1. TiCoGe (P-62m), +2.4% biaxial strain in the (0001) plane: WC magnetic moment 0.16 μB per atom
2. Pt₇Ni₂ (P3̄1m, #162), +2.4% biaxial strain in the (11-20) plane, other dimensions held: PBEsol lowest optical phonon at the zone centre (negative if imaginary) 56.51 cm⁻¹
3. MnS₂ (R3̄m, #166): r²SCAN+rVV10 (remark: without LO-TO splitting) highest zone-center phonon 386 cm⁻¹; vs expt.: MnS2 (pyrite, Pa-3): highest zone-centre phonon = 480 cm⁻¹ (powder, Raman scattering in diamond anvil cell)
4. Y2H2Te3Se (Pm): HSE06+D3 density 4.599 g/cm³, mean distance to the nearest neighbour 2.291 Å, lattice constant a 5.875 Å, lattice constant b 4.325 Å, lattice constant c 9.120 Å, β of the conventional cell 91.17 °
5. V₂CN (P6̄m2, #187): r2SCAN formation energy -0.88 eV per atom
6. ZnSe (P3m1, #156): PBEsol lowest optical phonon at the zone centre (negative if imaginary) 25.28 cm⁻¹
7. Ti₂As (P6̄2m, #189): LAK volume 16.4 Å³ per atom
8. CdHg₂ZnTe₄ (I4̄, #82): MACE-MPA-0 (machine-learned potential) (remark: without LO-TO splitting) highest zone-center phonon 154 cm⁻¹
9. BaZnAl3 (I4mm): HSE06 volume 22.8 Å³ per atom
10. YBiO₄ (P2/c, #13): HSE06 theoretical smallest direct gap 2.224 eV, hole mass (harmonic mean over directions) 2.445 m_e
11. RuAl₅ (P6̄2m, #189): MACE-MPA-0 (machine-learned potential) bulk modulus 131 GPa
12. Sb₃GaN₂As₂ (Amm2, #38): HSE06 theoretical band gap 0.00 eV